Calculated properties

Calculations on CdBi₂ in I4₁22 with PET-MAD-S 1.6 (machine-learned potential) (remark: without LO-TO splitting) yield a highest Γ-point phonon frequency of 118 cm-1.
Calculations on Co₂P in Fm3̄m with optB86b-vdW (remark: without LO-TO splitting) yield a highest Γ-point phonon frequency of 409 cm-1.
With SevenNet-l3i5+D3(BJ) (machine-learned potential), we obtain for a 2D sheet of ZrSSe (+1% biaxial strain in its plane) (remark: without LO-TO splitting) a highest Γ-point phonon frequency of 335 cm-1.
Calculations on Sn3Ge4Si3 in Cm with MACE-MPA-0 (machine-learned potential) (remark: without LO-TO splitting) yield a highest Γ-point phonon frequency of 358 cm-1.
With PBE+D3(BJ), we obtain for AlB₂N₂P in Cm (-1.5% uniaxial strain along [001], other dimensions held) (remark: without LO-TO splitting) a highest Γ-point phonon frequency of 1396 cm-1.
With GFN1-xTB (tight binding), we obtain for In₂Ga₃AlN₆ in Cm (remark: without LO-TO splitting) a highest Γ-point phonon frequency of 511 cm-1.
Calculations on Mg₄HfSiO₈ in F4̄3m with MACE-MPA-0 (machine-learned potential) (remark: without LO-TO splitting) yield a highest Γ-point phonon frequency of 786 cm-1.
In the lab, unstrained SrTiO3 (cubic perovskite, Pm-3m) shows a highest zone-centre phonon of 544 cm⁻¹ (single crystal, 300 K, infrared ellipsometry). Calculations on cubic SrTiO₃ in Pm3̄m (+1.6% uniaxial strain along [111], other dimensions held) with rigid-ion Morse (force field) (remark: without LO-TO splitting) yield a highest Γ-point phonon frequency of 686 cm-1.
Calculations on IrSi in P213 (-0.5% uniaxial strain along [001]) with CHGNet 0.3.0 (machine-learned potential) (remark: without LO-TO splitting) yield a highest Γ-point phonon frequency of 222 cm-1.
Calculations on 1T-HfSe2 in P-3m1 (+1.5% shear strain between [11-20] and [0001]) with PBE+D3(BJ) (remark: without LO-TO splitting) yield a highest Γ-point phonon frequency of 219 cm-1.
With GFN1-xTB (tight binding), we obtain for CoNiSi₄ in P4/mmm (remark: without LO-TO splitting) a highest Γ-point phonon frequency of 356 cm-1.
With PBE, we obtain for CoSe in P6₃/mmc (at 6 GPa) (remark: without LO-TO splitting) a highest Γ-point phonon frequency of 247 cm-1.
Calculations on IrAl in Pm3̄m (on the lattice of NiAl) with PET-OMAD-S (machine-learned potential) (remark: without LO-TO splitting) yield a highest Γ-point phonon frequency of 384 cm-1.
With PBEsol, we obtain for cubic Cs₃AlF₆ (-0.5% uniaxial strain along [110]) (remark: without LO-TO splitting) a highest Γ-point phonon frequency of 548 cm-1.
Calculations on W3Ta in P2/m with PBE (remark: without LO-TO splitting) yield a highest Γ-point phonon frequency of 204 cm-1.
Measurements on unstrained GeTe (rhombohedral, R3m) find a highest zone-centre phonon of 122 cm⁻¹ (A1 mode, Raman). With LDA, we obtain for α-GeTe in R3m (+2.25% biaxial strain in the (0001) plane) (remark: without LO-TO splitting) a highest Γ-point phonon frequency of 107 cm-1.
Calculations on ordered Ga₀.₅Al₀.₅As₀.₅Sb₀.₅ in P3m1 with PBEsol (remark: without LO-TO splitting) yield a highest Γ-point phonon frequency of 353 cm-1.
Calculations on BiNbTe₅ in Pm with PET-OMat-S (machine-learned potential) (remark: without LO-TO splitting) yield a highest Γ-point phonon frequency of 277 cm-1.
Calculations on ordered Sn₀.₅Si₀.₅O₂ in I4₁md with rigid-ion Morse (force field) (remark: without LO-TO splitting) yield a highest Γ-point phonon frequency of 994 cm-1.
With GFN1-xTB (tight binding), we obtain for HfTi₅C₃N₃ in Pm (remark: without LO-TO splitting) a highest Γ-point phonon frequency of 616 cm-1.
Measurements on Bi2Te3 (R-3m) find a highest zone-centre phonon of 134 cm⁻¹ (single crystal, 298 K, A1g Raman mode, bulk, Raman spectroscopy). Calculations on Bi₂Te₃ in R3̄m with PET-OMAD-S+D3(BJ) (machine-learned potential) (remark: without LO-TO splitting) yield a highest Γ-point phonon frequency of 138 cm-1.
With PBEsol, we obtain for Na2LiAlH6 in Fm-3m (-2% uniaxial strain along [110]) (remark: without LO-TO splitting) a highest Γ-point phonon frequency of 1665 cm-1.
Calculations on ordered In₀.₅Sc₀.₂₅Al₀.₂₅N in I4̄ with MACE-MPA-0 (machine-learned potential) (remark: without LO-TO splitting) yield a highest Γ-point phonon frequency of 626 cm-1.
Calculations on GaAlNP in R3m with PBEsol+D3(BJ) (remark: without LO-TO splitting) yield a highest Γ-point phonon frequency of 544 cm-1.